{"compound": "NbTa3N4O4", "space_group": "Cm, monoclinic", "system": "(100) biaxial strain, ε = -1%", "method": "GLLB-SC", "remark": "doubtful", "harmonic mean of the directional hole effective masses [m0]": 1.353}
{"compound": "PdAgCo2", "space_group": "P2/m, monoclinic", "system": "FM spin arrangement", "method": "PBEsol", "magnetization M [Bohr magnetons per atom]": 0.9}
{"compound": "Zr3Al3C5", "space_group": "P63/mmc", "method": "SevenNet-0 (machine-learned potential)", "atomic volume [Å³ per atom]": 12}
{"compound": "NaCl-type rubidium bromide", "method": "PBE0", "calculated E_gap [eV]": 6.1, "experimental value": "band gap = 7.2 eV (NaCl structure)"}
{"compound": "ordered Sn0.5Ge0.25Si0.25", "space_group": "P3m1, trigonal", "system": "under biaxial strain of +1.5% in the (0001) plane, other dimensions fixed", "method": "PBEsol", "strain energy [meV/atom]": 5.237, "mean in-plane stress σ∥ (positive = tensile) [GPa]": 1.959}
{"compound": "MgSnN2", "space_group": "R3m", "method": "PET-OMAD-S (machine-learned potential)", "GH [GPa]": 56.06, "E_VRH [GPa]": 145.5, "second-order elastic constant C11 [GPa]": 220.8, "second-order elastic constant C12 [GPa]": 86.50, "second-order elastic constant C13 [GPa]": 60.68, "second-order elastic constant C33 [GPa]": 222.4}
{"compound": "cubic aluminum arsenide", "system": "(110) biaxial strain, ε = -0.8%", "method": "GW (G0W0@PBEsol)", "calculated direct gap Eg,dir [eV]": 2.972, "experimental value": "unstrained AlAs (zincblende, F-43m): smallest direct gap = 3.14 eV (300 K, transmission)"}
{"compound": "gamma-CuBr", "space_group": "F-43m", "system": "+0.8% uniaxial strain along [110]", "method": "PBEsol", "lowest q = 0 optical phonon frequency ν_opt (minus sign if imaginary) [cm-1]": 142.5}
{"compound": "anatase HfO2", "space_group": "I41/amd", "method": "PBE", "B0 [GPa]": 179, "experimental value": "HfO2 (PbCl2 type, Pnma): bulk modulus = 340 GPa"}
{"compound": "ordered Hf0.6Zr0.4N", "space_group": "I4/mmm, tetragonal", "method": "r²SCAN", "electronic DOS in a window of about ±0.2 eV centered on the Fermi energy [states/eV per atom]": 0.300}
{"compound": "Al2PSb", "space_group": "P3m1", "system": "-0.5% uniaxial strain along [11-20]", "method": "HSE06@PBE", "calculated direct gap Eg,dir [eV]": 0.909}
{"compound": "TiAlHf2C4", "space_group": "Pmmm, orthorhombic", "system": "+0.5% [100] uniaxial strain", "method": "LDA", "electronic DOS in a window of about ±0.2 eV centered on the Fermi energy [states/eV per atom]": 0.326, "strain energy [meV/atom]": 0.294, "uniaxial stress σ (positive in tension) [GPa]": 1.806}
{"compound": "VTaO5", "space_group": "Pmn2_1, orthorhombic", "system": "(100) biaxial strain, ε = -3%", "method": "PBE", "strain energy [meV/atom]": 18.95, "mean in-plane stress σ∥ (positive = tensile) [GPa]": -8.182}
{"compound": "Mg2HgS3", "space_group": "P6_3mc, hexagonal", "method": "MACE-MPA-0 (machine-learned potential)", "atomic volume [Å³ per atom]": 25}
{"compound": "GeSb2Se4", "system": "nanosheet", "method": "LDA", "remark": "doubtful: the gap is so narrow that the bands may be crossed or inverted", "calculated direct gap Eg,dir [eV]": 0.395}
{"compound": "ScSbSeTe2", "space_group": "C2/m", "method": "LDA", "atomic volume [Å³ per atom]": 28}
{"compound": "ordered W0.5Mo0.5C", "space_group": "Pmm2, orthorhombic", "system": "-1.6% [010] uniaxial strain", "method": "PBE", "electronic DOS in a window of about ±0.2 eV centered on the Fermi energy [states/eV per atom]": 0.183, "Fermi velocity averaged over the Fermi surface [10⁵ m/s]": 5.189}
{"compound": "Ti", "space_group": "P6/mmm", "method": "GFN1-xTB (tight binding)", "atomic volume [Å³ per atom]": 18, "experimental value": "Ti (P63/mmc): volume = 17.66 Å³/atom (diffraction)"}
{"compound": "TiSi2O6", "space_group": "C2, monoclinic", "system": "lattice fixed to that of Si2GeO6", "method": "rev-vdW-DF2", "remark": "doubtful", "electron band mass [m0]": 4.58}
{"compound": "TiSiTe2", "space_group": "Pmm2, orthorhombic", "system": "at 3 GPa", "method": "rev-vdW-DF2", "atomic volume [Å³ per atom]": 23}
{"compound": "gamma-copper(I) chloride", "method": "MS2", "calculated E_gap [eV]": 0.7, "experimental value": "band gap = 3.4 eV"}
{"compound": "InAlSb2", "space_group": "P3m1", "method": "HSE06", "calculated direct gap Eg,dir [eV]": 0.749}
{"compound": "PdPt5Ge2Si", "space_group": "Amm2, orthorhombic", "system": "+3% strain along [010], no Poisson relaxation", "method": "PET-OMat-S (machine-learned potential)", "strain energy [meV/atom]": 9.814, "uniaxial stress σ (positive in tension) [GPa]": 6.474}
{"compound": "NbTa2K3O9", "space_group": "P4/mmm, tetragonal", "method": "PBEsol", "electron band mass [m0]": 0.40}
{"compound": "ordered NaCl0.75Br0.25", "space_group": "I4/mmm, tetragonal", "system": "(100) biaxial strain, ε = -0.75%", "method": "PBE", "lowest q = 0 optical phonon frequency ν_opt (minus sign if imaginary) [cm-1]": 70.27, "ε∞ (isotropic average)": 2.580, "mean long-wavelength refractive index": 1.606}
{"compound": "MoTaSe4", "space_group": "Cm, monoclinic", "method": "PBE+D3(BJ)", "electronic DOS in a window of about ±0.2 eV centered on the Fermi energy [states/eV per atom]": 0.529}
{"compound": "SnSiO4", "space_group": "Cmmm", "system": "-0.5% biaxial strain in the (001) plane", "method": "LDA", "remark": "without LO-TO splitting", "maximum zone-center phonon frequency (no LO-TO splitting) [cm-1]": 853}
{"compound": "WTe2 (tungsten ditelluride)", "system": "nanosheet, under an in-plane biaxial strain of -1%", "method": "PBEsol", "mean nearest-neighbour distance [angstrom]": 2.728, "thickness between the outermost atoms [angstrom]": 4.192, "minimum first-shell distance around W [angstrom]": 2.695, "maximum distance from W to its first-shell neighbors [angstrom]": 2.798}
{"compound": "ScLuSi2O7", "space_group": "C2, monoclinic", "system": "(100) biaxial strain, ε = +1.2%", "method": "PBEsol", "electron band mass [m0]": 2.12}
{"compound": "Mo7Ti", "space_group": "P2/m, monoclinic", "method": "PBEsol", "electronic DOS in a window of about ±0.2 eV centered on the Fermi energy [states/eV per atom]": 0.537}
{"compound": "ordered In0.5Ga0.5N", "space_group": "P3m1, trigonal", "system": "-1.5% strain along [11-20], no Poisson relaxation", "method": "HSE06@PBE", "calculated E_gap [eV]": 1.4, "experimental value": "In0.5Ga0.5N (alloy, wurtzite, P63mc): band gap = 1.75 eV (film, 295 K, optical absorption)"}
{"compound": "Hf3Ge2", "space_group": "P4/mbm, tetragonal", "system": "+3.6% strain along [110], no Poisson relaxation", "method": "PBE", "electronic DOS in a window of about ±0.2 eV centered on the Fermi energy [states/eV per atom]": 0.707}